DFT results

Crystal & Space group & measured & Theory & Static dielectric constant ε$_0$ \\
\hline
potassium iodide (KI) & Pm$\bar{3}$m & KI (Fm-3m): static permittivity = 5.1 & PBEsol & 9.3 \\
HfSi$_2$N$_4$ & I$\bar{4}$2d & - & PBE & 27.9 \\